DFT results

Crystal & Space group & Case & Method & Result & experiment \\
\hline
2H-AgAlO$_2$ & - & P = 2 GPa & PBE & theoretical smallest direct gap 2.758 eV & - \\
Ca$_2$N & R-3m & P = 3 GPa & PBEsol & volume 21.5 Å³ per atom & Ca2N (R-3m) at ambient pressure: volume 24.02 Å³/atom (298 K, diffraction) \\